{"compound": "Te", "space_group": "#221", "experimental value": "Te (P3121): volume = 34.00 Å³/atom (diffraction)", "method": "r2SCAN meta-GGA", "cell volume per atom [Å^3/atom]": 32.5}
{"compound": "Pb₂MnS₃", "space_group": "#12", "system": "-0.8% biaxial strain parallel to (100)", "method": "DFT (PBEsol)", "cell volume per atom [Å^3/atom]": 22.1}
{"compound": "TiO₂", "space_group": "#154", "system": "+1.6% biaxial strain parallel to (0001)", "experimental value": "unstrained TiO2 (P42/mnm): volume = 10.39 Å³/atom (300 K, diffraction)", "method": "DFT (PBEsol)", "cell volume per atom [Å^3/atom]": 19.9}
{"compound": "SiZrSnS₆", "space_group": "#156", "method": "DFT (PBE)", "cell volume per atom [Å^3/atom]": 20.3}
{"compound": "CdHg₃Se₂Te₂", "space_group": "#6", "method": "MACE-MPA-0 (machine-learned potential)", "cell volume per atom [Å^3/atom]": 33.9}
{"compound": "BaCaTi2O6", "space_group": "P4/mmm", "method": "DFT (PBEsol)", "cell volume per atom [Å^3/atom]": 12.0}
{"compound": "InHfZr₃AlN₂", "space_group": "#156", "method": "DFT (PBEsol)", "cell volume per atom [Å^3/atom]": 16.4}
{"compound": "MgCd₂CoO₄", "space_group": "#8", "method": "MACE-MPA-0 (machine-learned potential)", "cell volume per atom [Å^3/atom]": 14.5}
{"compound": "IrNiSi2", "space_group": "Pmn21", "method": "r2SCAN meta-GGA", "cell volume per atom [Å^3/atom]": 13.3}
{"compound": "Y₂In₃AlN₆", "space_group": "#38", "method": "PET-MAD-S 1.6 (machine-learned potential)", "cell volume per atom [Å^3/atom]": 12.7}
{"compound": "Nb₂GeS", "space_group": "#44", "method": "DFT (PBEsol)", "cell volume per atom [Å^3/atom]": 16.2}
{"compound": "La₄Ti₃O₁₂", "space_group": "#148", "system": "-1.5% biaxial strain parallel to (0001)", "experimental value": "unstrained La4Ti3O12 (R-3): volume = 12.33 Å³/atom (diffraction)", "method": "DFT (PBEsol)", "cell volume per atom [Å^3/atom]": 11.9}
{"compound": "La2SnN2S2", "space_group": "P-6m2", "system": "at 1 GPa", "method": "PET-OMAD-S (machine-learned potential)", "cell volume per atom [Å^3/atom]": 19.9}
{"compound": "Sn2SeTe", "space_group": "Cm", "system": "-0.75% uniaxial strain along [001]", "method": "MACE-MPA-0 (machine-learned potential)", "cell volume per atom [Å^3/atom]": 30.5}
{"compound": "ZrTa₂", "space_group": "#139", "method": "PET-OMat-S (machine-learned potential)", "cell volume per atom [Å^3/atom]": 19.9}
{"compound": "SnSi₃C₄", "space_group": "#156", "system": "-1.5% biaxial strain parallel to (0001)", "method": "GFN1-xTB (tight binding)", "cell volume per atom [Å^3/atom]": 11.5}